DFT results

1. tetragonal La2Rh4PdSn3 (#115): r2SCAN volume 21 Å³ per atom
2. ScMnRh6 (P4/mmm): r2SCAN volume 14 Å³ per atom
3. FePtCu (P21/m): r2SCAN volume 13 Å³ per atom
4. monoclinic La4AsTe2S (#10): r2SCAN+rVV10 volume 30 Å³ per atom
5. NaCl-type thallium bromide: r2SCAN+rVV10 volume 36 Å³ per atom [experiment: TlBr (Pm-3m): volume = 31.52 Å³/atom (diffraction)]
6. monoclinic YC (yttrium monocarbide) (#12): r2SCAN+rVV10 volume 18 Å³ per atom
7. tetragonal Ba4Hg3Tl (#139): r2SCAN volume 37 Å³ per atom
8. ScIrPtGa (Pmmm): r2SCAN volume 15 Å³ per atom
9. Pd8Zn2Al (C2/m): r2SCAN volume 14 Å³ per atom
10. Mg5PdGa4 (P4/mmm): r2SCAN volume 18 Å³ per atom
11. orthorhombic Ba2InTiS5 (#36): r2SCAN+rVV10 volume 25 Å³ per atom
12. Y3Pt2 (P-3m1): r2SCAN volume 25 Å³ per atom
13. tetragonal Ni12ZnSi3 (#123): r2SCAN volume 11 Å³ per atom
14. orthorhombic SrRhAl4 (#51): r2SCAN volume 20 Å³ per atom
15. tetragonal SrPd4Au8 (#139): r2SCAN volume 18 Å³ per atom
16. tetragonal BaY2In3 (#123): r2SCAN volume 30 Å³ per atom